Simulation summary

SnSbSe$_{2}$ [P2$_{1}$/m], -1.5% biaxial strain in the (001) plane by DFT (LDA) => DOS within ~0.2 eV of E$_{F}$ 0.186 states/eV per atom
Ag3P11 [Cm], -4.5% biaxial strain in the (001) plane by DFT (r2SCAN) => average volume per atom 19.4 Å³ per atom; vs expt.: unstrained Ag3P11 (Cm): volume = 20.31 Å³/atom (diffraction)
PtNiAl2 [P4/mmm] by DFT (LDA) => DOS within ~0.2 eV of E$_{F}$ 0.382 states/eV per atom, mean magnitude of the group velocity on the Fermi surface 7.562 10⁵ m/s, G$_{Hill}$ 58.69 GPa, VRH-averaged elastic modulus E 160.8 GPa, ν (Hill average) 0.370
NbWRu2Ni2 [Imm2] by SevenNet-0 (machine-learned potential) => ΔE$_{f}$ -0.13 eV per atom
Sr2PtH4 [I4/mmm] by DFT (r2SCAN) => average volume per atom 14.7 Å³ per atom
CoPtO$_{2}$ delafossite, -1.5% uniaxial strain along [0001] by DFT (r2SCAN) => lattice constant a 2.838 Å, length of lattice vector c 17.56 Å, density 11.63 g/cc, mean nearest-neighbor separation 1.914 Å, shortest bond length from O to its first coordination sphere 1.893 Å, d$_{max}$ from O to its first coordination shell 1.980 Å; vs expt.: unstrained CoPtO2 (delafossite, R-3m): a = 2.82, c = 17.8 Å
ZrTiNi2Si2 [R3m], on the lattice of ZrTiPt2Si2 by DFT-PBEsol => elastic constant C$_{33}$ 153.5 GPa, elastic constant C$_{44}$ 58.68 GPa, ν (Hill average) 0.177, isotropic aggregate V$_{P}$ 5.627 km/s, v$_{t}$ (polycrystal) 3.524 km/s, Debye temperature Θ$_{D}$ from the average sound velocity 444.2 K
gamma-lithium phosphate, +3% biaxial strain in the (010) plane, other dimensions held by PET-OMAD-S (machine-learned potential) (remark: without LO-TO splitting) => ω$_{max}$(Γ) 1090 cm-1; vs expt.: unstrained Li3PO4 (Pnma): highest zone-centre phonon = 1153 cm⁻¹ (powder, infrared absorption)
Al$_{8}$N$_{2}$P$_{4}$SbAs [Amm2], -0.75% uniaxial strain along [001] by DFT-PBEsol => average volume per atom 18.3 Å³ per atom
LuSeCl [Pmmn] by rev-vdW-DF2 (remark: without LO-TO splitting) => ω$_{max}$(Γ) 245 cm-1
MoAu2 [Immm] by WC => DOS within ~0.2 eV of E$_{F}$ 1.272 states/eV per atom, mean magnitude of the group velocity on the Fermi surface 2.636 10⁵ m/s
CdPd [Pm$\bar{3}$m] by PET-OMAD-S (machine-learned potential) => average volume per atom 16.6 Å³ per atom; vs expt.: CdPd (P4/mmm): volume = 16.64 Å³/atom (diffraction)